When Ti4VAlTe2 (I4/mcm) is calculated with r2SCAN, the shear modulus is 61 GPa and the Young's modulus is 155 GPa.
We ran r2SCAN+rVV10 on Ra₃Ba₅Pb₄ (P3̄m1, #164) and found that its shear modulus is 16 GPa and its Young's modulus is 38 GPa.
Experiment gives Ga2O3 (C2/m) a smallest direct gap of 4.9 eV (β, ARPES) and a density of 5.88 g/cm³ (β, X-ray density). When β-gallium oxide is calculated with HSE06, the theoretical least direct gap is 4.17 eV, the density is 5.91 g/cm³ and the energy above competing phases is -320 meV/atom.
As measured, Lu2Si2O7 (C2/m) has a Young's modulus of 178 GPa. When C-type lutetium pyrosilicate is calculated with r2SCAN, the shear modulus is 70 GPa and the Young's modulus is 184 GPa.